Within r2SCAN, Y₂CH₂ (P3̄m1) is found to have a B0 of 99 GPa.

Ti3Sb (Pm-3n) was studied in PBE, where its B0 equals 119 GPa.

PdGd (Cmcm) was studied in r2SCAN, where its B0 equals 85 GPa.

Cr2Be3Si (Cmcm) (no spin) was studied in r2SCAN, where its B0 equals 204 GPa.

AuRb₅P₂ (R3̄m) was studied in r²SCAN+rVV10, where its B0 equals 22 GPa.

Ir₃Os₃SrAs₄ (P6̄m2) was studied in PBE, where its B0 equals 208 GPa.

Within r²SCAN+rVV10, ZrRb₂O₃ (Cmcm) is found to have a B0 of 53 GPa.

E-phase NiTiSi was studied in PBE, where its B0 equals 173 GPa.

Within r2SCAN, ordered Ge₀.₇₅Si₀.₂₅O₂ (Cmmm) is found to have a B0 of 266 GPa.

Within r2SCAN, BaIr2Zn3 (P6/mmm) is found to have a B0 of 108 GPa.

NiV₂B₂H (P4/mbm) was studied in r2SCAN, where its B0 equals 274 GPa.

AlNi₆Si₂ (P6̄2m) was studied in PBE, where its B0 equals 186 GPa.

Within r2SCAN, SnIrHf (P6̄2m) is found to have a B0 of 180 GPa.

Within r2SCAN, GdBO₃ (P2₁/c) is found to have a B0 of 114 GPa. In experiments on GdBO3 (monoclinic pseudo-vaterite, C2/c), the bulk modulus is 170 GPa (nanostructure, 300 K, synchrotron powder XRD in diamond anvil cell).

orthorhombic NaTaO3 (Pnma) was studied in r2SCAN, where its B0 equals 134 GPa.

antiperovskite PtFe₃N was studied in r2SCAN, where its B0 equals 218 GPa.

Within r2SCAN, AlGa₂Co₄Mn (P4/mmm) is found to have a B0 of 178 GPa.

HgHf (P4/nmm) was studied in r2SCAN, where its B0 equals 101 GPa.

NiAuSn2 (P-3m1) was studied in r2SCAN, where its B0 equals 110 GPa.

Within PBE, Ni₂EuLaO₆ (Pmc2₁) is found to have a B0 of 169 GPa.

Within r²SCAN+rVV10, NaLiBe2N2 (I4/mcm) is found to have a B0 of 99 GPa.

Within r2SCAN, WScB₄ (Cmmm) (spin-paired calculation) is found to have a B0 of 262 GPa.

Sn₃Ir₂NiY₃ (P6̄2m) (spin-paired calculation) was studied in r2SCAN, where its B0 equals 118 GPa.

Within r2SCAN, AlCuTi (Amm2) is found to have a B0 of 132 GPa.